DFT results

Compound & Space group & System & Method & Theoretical band gap [eV] & observed \\
\hline
InGaPSb & P3m1 & lattice parameters set to InGaAsSb values & PBEsol+D3(BJ) & 0.00 & - \\
titanium dioxide (TiO₂) & Pnma & - & r2SCAN0 & 5.57 & TiO2 (anatase, I41/amd): band gap = 3.2 eV \\
BaSc₂ZrO₆ & R32 & - & GGA-PBE & 3.08 & - \\
Sr2InNbS6 & Pmm2 & - & GGA-PBE & 0.32 & - \\